First-principles data

When Ni2B (I4/mcm) is measured, the volume is 8.82 Å³/atom (diffraction). We ran r2SCAN on Ni2B (dinickel boride) [C2/m] and found that its volume is 9 Å³ per atom. When Ga9Pt2Sr3 [Immm] is calculated with r2SCAN, the mean Bader basin volume (Sr) is 18.2 Å³, the mean Bader basin volume (Pt) is 25.4 Å³ and the mean Bader basin volume (Ga) is 20.0 Å³. We ran r2SCAN+rVV10 on At4Ba8BiSb3 [R-3m] and found that its mean Bader basin volume (Ba) is 31.8 Å³, its mean Bader basin volume (Bi) is 62.2 Å³, its mean Bader basin volume (Sb) is 60.5 Å³ and its mean Bader basin volume (At) is 62.7 Å³. When Ba9Ge4O [I4/m] is calculated with r2SCAN, the gap slope with pressure is 45.3 meV/GPa, the calculated gap slope with log volume is -1.19 eV, the calculated least direct gap slope with log volume is 0.69 eV and the hydrostatic bulk modulus is 26.3 GPa.